tetragonal ordered In2As0.5P0.5Bi [I-4], +1.5% (001) biaxial strain; N12; E_strain: 2.494 meV atom⁻¹; mean in-plane stress (negative in compression): 0.842 GPa
delafossite CuGaO2 [R-3m], at 5 GPa; HSE06; calculated lowest direct bandgap: 3.967 eV; vs experiment: CuGaO2 (Pna21): optical gap = 1.47 eV (at an unstated temperature, by diffuse reflectance, on a powder)
triclinic GeO2 [P1]; r2SCAN; calculated lowest direct bandgap: 4.518 eV; vs experiment: GeO2 (rutile, P42/mnm): band gap = 4.68 eV
tetragonal Pt8NiPd [P4/m], +1.6% equibiaxial strain in (001), other strain components zero; r2SCAN (remark: without LO-TO splitting); highest optical phonon frequency at Γ: 183 cm-1
Zr2TiPd2In3 [Amm2]; r2SCAN; ρ_calc: 8.298 g/cc; average nearest-neighbor distance ⟨d_NN⟩: 2.810 Å; cell parameter a: 3.213 Å; b: 13.10 Å; unit-cell parameter c: 7.488 Å; average distance from the Pd site to its 11 nearest neighbors: 2.908 Å
LaMo5 [P4/mmm]; r2SCAN; cell parameter a: 3.180 Å; unit-cell parameter c: 10.76 Å; ρ_calc: 9.439 g/cc; average nearest-neighbor distance ⟨d_NN⟩: 2.770 Å; average distance from La to its 14 nearest neighbors: 3.310 Å
tetragonal BeInAlSe4 [I-4]; MACE-MPA-0 (machine-learned potential); bulk modulus: 42 GPa
tetragonal ordered Rb0.5K0.5LiSe [P4mm], at the lattice parameters of RbKLi2S2; DD-r2SCANH; calculated lowest direct bandgap: 4.901 eV
ScZnPO [P4/nmm], on the lattice of YZnPO; HSE06; calculated lowest direct bandgap: 1.683 eV
trigonal ordered Be2ZnS1.5Se1.5 [P3m1]; PET-OMAD-S (machine-learned potential); heat of formation: -0.83 eV/atom
L12 PtNi3; LDA (remark: without LO-TO splitting); highest optical phonon frequency at Γ: 275 cm-1
orthorhombic Rb2AuBi [Cmcm]; LDA; polycrystalline shear wave velocity: 0.983 km s⁻¹; θ_D from elastic constants: 100.8 K